Computed values

We ran revPBE on TiMoN$_{2}$ (titanium molybdenum nitride) (space group P$\bar{3}$m1) and found that its electronic density of states near the Fermi level (within about 0.2 eV) is 0.307 states/eV per atom, its mean Fermi speed is 3.553 10⁵ m/s, its G$_{VRH}$ is 206.8 GPa, its VRH-averaged elastic modulus E is 504.6 GPa, its elastic stiffness constant C$_{11}$ is 511.2 GPa and its elastic stiffness constant C$_{12}$ is 169.8 GPa. When GeTe (space group P$\bar{6}$m2) is calculated with SCAN, the electronic density of states near the Fermi level (within about 0.2 eV) is 0.406 states/eV per atom and the mean Fermi speed is 7.682 10⁵ m/s. When a sheet of TaRe2S5Se (+1.2% uniaxial strain in its plane, at right angles to a shortest lattice vector) is calculated with PBE (remark: doubtful: the average over energy may be far from the value at the Fermi level itself, and can even change the other way), the electronic density of states near the Fermi level (within about 0.2 eV) is 0.386 states/eV per atom. We ran r2SCAN on ZrTiN$_{2}$ (zirconium titanium nitride) (space group R$\bar{3}$m) and found that its electronic density of states near the Fermi level (within about 0.2 eV) is 0.398 states/eV per atom. When NbSiC$_{2}$ (space group P$\bar{4}$m2) is calculated with r2SCAN, the electronic density of states near the Fermi level (within about 0.2 eV) is 0.662 states/eV per atom and the mean Fermi speed is 3.479 10⁵ m/s. We ran PBE on hexagonal Rb$_{3}$As (+1% (0001) biaxial strain) (remark: doubtful) and found that its electronic density of states near the Fermi level (within about 0.2 eV) is 0.097 states/eV per atom. When the Co-Ni compound CoNi$_{3}$ (space group R$\bar{3}$m) is calculated with WC, the electronic density of states near the Fermi level (within about 0.2 eV) is 1.214 states/eV per atom, the mean Fermi speed is 2.968 10⁵ m/s, the spin polarisation near the Fermi level is -72.74 % and the highest spin moment of any atom is 1.676 Bohr magnetons. As measured, CoNi3 (alloy, Fm-3m) has an ordered moment of 1.9 μB (for Co, neutron diffuse scattering). When In$_{2}$CO (space group R$\bar{3}$m) is calculated with revTPSS, the electronic density of states near the Fermi level (within about 0.2 eV) is 0.193 states/eV per atom and the mean Fermi speed is 4.921 10⁵ m/s. When NbTaTi$_{2}$Si$_{4}$ (niobium tantalum titanium silicide) (space group Pmm2) is calculated with WC, the electronic density of states near the Fermi level (within about 0.2 eV) is 0.554 states/eV per atom. When the Ru-Co-Cu compound RuCoCu$_{2}$ (space group Fm$\bar{3}$m) is calculated with PBE, the electronic density of states near the Fermi level (within about 0.2 eV) is 1.061 states/eV per atom, the mean Fermi speed is 2.530 10⁵ m/s, the spin polarisation near the Fermi level is -42.56 %, the highest spin moment of any atom is 1.773 Bohr magnetons, the orientationally averaged unscreened plasma frequency is 4.326 eV and the bulk resistivity × MFP, directional mean is 8.893 10⁻¹⁶ Ω m². We ran PBE on ZrWN2 (space group P-6m2) and found that its electronic density of states near the Fermi level (within about 0.2 eV) is 0.372 states/eV per atom and its mean Fermi speed is 6.486 10⁵ m/s. We ran LDA on GeNi3Si4 (space group R3) and found that its electronic density of states near the Fermi level (within about 0.2 eV) is 0.402 states/eV per atom. We ran PBE on the Ti-Pd-Zn compound TiPdZn$_{2}$ (space group P4/mmm) and found that its electronic density of states near the Fermi level (within about 0.2 eV) is 0.808 states/eV per atom and its mean Fermi speed is 3.450 10⁵ m/s. We ran PBEsol on the La-Al-Sn compound La$_{6}$AlSn (space group P4/mmm) and found that its electronic density of states near the Fermi level (within about 0.2 eV) is 1.366 states/eV per atom. We ran PW91 on the Tm-Y-Ag compound TmYAg$_{2}$ (space group Fm$\bar{3}$m) (+1.5% equibiaxial strain in (111), other strain components zero) and found that its electronic density of states near the Fermi level (within about 0.2 eV) is 3.550 states/eV per atom, its mean Fermi speed is 1.065 10⁵ m/s, its spin polarisation near the Fermi level is -81.15 % and its highest spin moment of any atom is 1.275 Bohr magnetons. We ran SCAN on TiIrGe2 (space group Pmn21) (on the lattice of TiNiGe2) and found that its electronic density of states near the Fermi level (within about 0.2 eV) is 0.475 states/eV per atom. We ran PBEsol on the Ag-Cu-In compound Ag$_{2}$CuIn (space group Pmm2) and found that its electronic density of states near the Fermi level (within about 0.2 eV) is 0.309 states/eV per atom, its G$_{VRH}$ is 26.58 GPa, its VRH-averaged elastic modulus E is 73.89 GPa, its Voigt-Reuss-Hill Poisson ratio ν$_{VRH}$ is 0.390, its polycrystalline longitudinal sound velocity is 3.846 km/s and its polycrystalline transverse sound velocity is 1.635 km/s. When Zn$_{3}$SSe$_{2}$ (space group P$\bar{3}$m1) is calculated with PBEsol (remark: doubtful), the electronic density of states near the Fermi level (within about 0.2 eV) is 0.293 states/eV per atom. We ran PBEsol on HfTi$_{3}$Si$_{3}$Ge (space group Pm) and found that its electronic density of states near the Fermi level (within about 0.2 eV) is 0.306 states/eV per atom. When the Pt-Ni-Al compound PtNiAl$_{3}$ (space group P3m1) (at a pressure of 12 GPa) is calculated with TPSS, the electronic density of states near the Fermi level (within about 0.2 eV) is 0.203 states/eV per atom. We ran LDA on HfMoC$_{2}$ (hafnium molybdenum carbide) (space group R$\bar{3}$m) and found that its electronic density of states near the Fermi level (within about 0.2 eV) is 0.327 states/eV per atom and its mean Fermi speed is 4.966 10⁵ m/s. When corundum-type Ti$_{2}$O$_{3}$ (space group R$\bar{3}$c) is calculated with LDA (remark: doubtful), the electronic density of states near the Fermi level (within about 0.2 eV) is 0.417 states/eV per atom. When the Cd-Ag compound CdAg$_{3}$ (space group I4/mmm) is calculated with SCAN, the electronic density of states near the Fermi level (within about 0.2 eV) is 0.249 states/eV per atom and the mean Fermi speed is 14.71 10⁵ m/s. We ran r2SCAN on Au$_{4}$SnSb (gold tin antimonide) (space group R3) and found that its electronic density of states near the Fermi level (within about 0.2 eV) is 0.374 states/eV per atom. We ran PBE on HfZrPtSe$_{6}$ (hafnium zirconium platinum selenide) (space group P3m1) and found that its electronic density of states near the Fermi level (within about 0.2 eV) is 0.120 states/eV per atom. When MoReS$_{3}$Te (space group P3m1) is calculated with vdW-DF-cx, the electronic density of states near the Fermi level (within about 0.2 eV) is 0.359 states/eV per atom. We ran PBEsol on Sn$_{4}$SiGe$_{3}$ (space group Cm) (-1.5% (001) biaxial strain) and found that its electronic density of states near the Fermi level (within about 0.2 eV) is 0.108 states/eV per atom, its E$_{strained}$ − E$_{unstrained}$ is 4.327 meV atom⁻¹ and its direction-averaged in-plane stress σ$_{ip}$ (positive for tension) is -1.556 GPa. We ran PBEsol on AgY$_{2}$Ge$_{2}$ (silver yttrium germanide) (space group P4/mbm) (+1% (100) biaxial strain) (remark: doubtful: the average over energy may be far from the value at the Fermi level itself, and can even change the other way) and found that its electronic density of states near the Fermi level (within about 0.2 eV) is 0.498 states/eV per atom. We ran LAK on 1T-WS2 (space group P-3m1) (at 1 GPa) and found that its electronic density of states near the Fermi level (within about 0.2 eV) is 0.350 states/eV per atom and its mean Fermi speed is 4.770 10⁵ m/s. We ran PW91 on HfSnSe4 (space group P4/mmm) (at 4 GPa) and found that its electronic density of states near the Fermi level (within about 0.2 eV) is 0.523 states/eV per atom. When ZrSiCSn (space group Pmn21) (on the lattice of GeSiCSn) is calculated with LDA, the electronic density of states near the Fermi level (within about 0.2 eV) is 0.454 states/eV per atom. We ran LDA on Al$_{2}$PBr (space group R$\bar{3}$m) (at a pressure of 2 GPa) and found that its electronic density of states near the Fermi level (within about 0.2 eV) is 0.432 states/eV per atom.